hexagonal Sb₂Te was studied in rev-vdW-DF2, where its D(E) averaged from about 0.4 eV below to about 0.4 eV above E_F equals 0.167 states/eV per atom.

Within r2SCAN, the point defect Sc(In)⁰ (site 2 of 2) in tetragonal Sc₄NiIn₃ in P4/mmm, #123 (32-atom supercell) is found to have a D(E) averaged from about 0.4 eV below to about 0.4 eV above E_F of 0.569 states/eV per atom, a spin polarization P close to the Fermi level of 23.03 %, a net spin magnetic moment per cell of 4.544 Bohr magnetons and a max. atomic spin moment m_s of 0.490 Bohr magnetons.

Within r2SCAN, the (100) face of orthorhombic CsRbPdSe₂ in Imm2, #44 (slab thickness = 3.8 Å) is found to have an EA of 3.05 eV.

Within r2SCAN+rVV10, a neutral Se vacancy (site 3 of 4) in KCr5Se8 in C2/m (28-atom cell) is found to have a theoretical ε(lowest unoccupied) − ε(highest occupied) of 0.025 eV.

Within N12, a neutral La vacancy in La2AgAu3Sn4 in P-4m2 (30-atom cell, from the pure elements) (remark: doubtful: it includes the strain energy of another functional's geometry) is found to have a defect formation enthalpy ΔH_f of 3.82 eV.

Within WC, the (010) face of monoclinic ordered Mn₂Ga₀.₅Al₂.₅ in C2/m, #12 (slab thickness = 7.9 Å) is found to have a D(E) averaged from about 0.2 eV below to about 0.2 eV above E_F of 0.641 states/eV per atom, a spin polarization P close to the Fermi level of -33.07 % and a max. atomic spin moment m_s of 3.313 Bohr magnetons.

tetragonal MgMnPd₆ in I4mm, #107 was studied in PBEsol, where its magnetic moment equals 0.57 μ_B/atom.

A neutral Cd vacancy in Lu4PtCd in F-43m (24-atom cell, from the pure elements) was studied in r2SCAN, where its defect formation enthalpy ΔH_f equals 2.11 eV.

Within LDA, the (001) face of monoclinic Cd₃O₂Cl₂ in P2₁/c, #14 (slab thickness = 8.9 Å) is found to have an EA of 5.00 eV.

Within r2SCAN, the (11-20) surface of ScZrSnC in P63mc (6.7 Å film) is found to have a mean NN distance of 2.366 Å, a vertical distance between the film's topmost and bottommost nuclei of 4.932 Å and a closest atom–atom distance of 2.125 Å.

Within r2SCAN, monoclinic CoNi₂Au₃Sn₆ in C2/m, #12 is found to have a closest atom–atom distance of 2.599 Å.

A neutral O interstitial in Ru5CuAl6 in Immm (24-atom cell) was studied in r2SCAN, where its largest displacement of a host atom equals 0.173 Å.

rhombohedral VW₈Mo₄ in R3̄m, #166 was studied in PET-OMat-S (machine-learned potential) (remark: without LO-TO splitting), where its highest-frequency Γ mode without LO–TO splitting equals 275 cm^-1.

Within SevenNet-0+D3(BJ) (machine-learned potential), In3GaSe4 in Pm is found to have a Hill-averaged shear modulus G_H of 12.99 GPa, a VRH-averaged elastic modulus E of 34.32 GPa and a VRH Poisson's ratio of 0.321.

Within LDA, the point defect V(Hf)⁰ in rhombohedral HfSeH₂ in R3̄m, #166 (32-atom supercell) (remark: doubtful: the moment doesn't fit the electron count, so bands are partly filled on this k-mesh) is found to have a net spin magnetic moment per cell of 0.671 Bohr magnetons and a max. atomic spin moment m_s of 0.154 Bohr magnetons.

The (110) surface of Sc5FeZn4 in P4/mmm (6.8 Å film) was studied in HSE06, where its D(E) averaged from about 0.2 eV below to about 0.2 eV above E_F equals 0.559 states/eV per atom, its spin polarization P close to the Fermi level equals -0.77 % and its max. atomic spin moment m_s equals 2.718 Bohr magnetons.

The (10-10) surface of Ti3Co2Al3 in P-62m (11.6 Å film) was studied in PBEsol, where its theoretical bandgap equals 0.00 eV.

Within HISS, the (101) surface of VW4Si3 in I4/mcm (8.6 Å film) is found to have a theoretical bandgap of 0.00 eV.

Within HSE06, the (100) surface of NaAuO2 in Cmcm (3.6 Å film) is found to have a theoretical direct gap E_g,dir of 3.968 eV.

Within r2SCAN, Si substituting for O in rock-salt BaO in Fm-3m (1 in 27) is found to have a net spin magnetic moment per cell of 2 Bohr magnetons.

SiCl2 in Pnma was studied in r2SCAN+D3(BJ), where its unit-cell edge length a equals 6.537 Å, its unit-cell parameter b equals 3.958 Å and its lattice parameter c equals 12.76 Å.

The point defect Hᵢ⁰ in monoclinic BaPbZr₂O₆ in Cm, #8 (30-atom host supercell, chemical potentials taken from the elemental phases) was studied in MACE-MPA-0 (machine-learned potential), where its defect formation enthalpy ΔH_f equals 0.32 eV.

The (010) face of orthorhombic ZrCuGa in Pnma, #62 (slab thickness = 4.1 Å) was studied in LDA (remark: doubtful: it includes the strain energy of another functional's geometry), where its surface formation energy equals 1.95 J/m2.

Within PBEsol, a (111)-oriented film of TaRh₃ (~11 Å thick) is found to have an electron work function of 5.07 eV.

The point defect Ti(Pd)⁰ (site 3 of 5) in tetragonal TiPd₁₄Sn in P4/mmm, #123 (32-atom supercell) was studied in HSE06, where its D(E) averaged from about 0.4 eV below to about 0.4 eV above E_F equals 0.503 states/eV per atom.

La6In2CO in Fm-3m was studied in PBEsol, where its D(E) averaged from about 0.4 eV below to about 0.4 eV above E_F equals 0.593 states/eV per atom.

Within r2SCAN, the point defect Ag(Rh) (site 5 of 7) in trigonal RhCo in P3m1, #156 (doped with 4.76% silver) is found to have a D(E) averaged from about 0.4 eV below to about 0.4 eV above E_F of 1.041 states/eV per atom, a spin polarization P close to the Fermi level of -29.02 %, a net spin magnetic moment per cell of 49.07 Bohr magnetons and a max. atomic spin moment m_s of 2.167 Bohr magnetons.

Within PBEsol, the (112̄0) face of rhombohedral Ba₂Pt₆GeAs in R3̄m, #166 (slab thickness = 6.7 Å) is found to have a D(E) averaged from about 0.2 eV below to about 0.2 eV above E_F of 0.525 states/eV per atom.

The point defect La(Ca) (next to 8 Ag) in tetragonal Ca₃Ag₂Ga in P4/mmm, #123 (doped with 8.33% lanthanum) was studied in PBEsol (remark: doubtful), where its D(E) averaged from about 0.4 eV below to about 0.4 eV above E_F equals 0.666 states/eV per atom.

Within HSE06, the (001) surface of ScPtAl in Pnma (7.5 Å film) (remark: doubtful: it includes the strain energy of another functional's geometry) is found to have a surface formation energy of 1.73 J/m2.

Within MACE-MPA-0 (machine-learned potential), double perovskite Ba₂NiMoO₆ is found to have an average volume per atom of 13.7 Å³ per atom. Experiment gives Ba2NiMoO6 (Fm-3m) a volume of 13.03 Å³/atom (diffraction).

The (110) face of orthorhombic K₂LiInAs₂ in Cmce, #64 (slab thickness = 9.9 Å) was studied in optPBE-vdW, where its ionization energy equals 3.70 eV.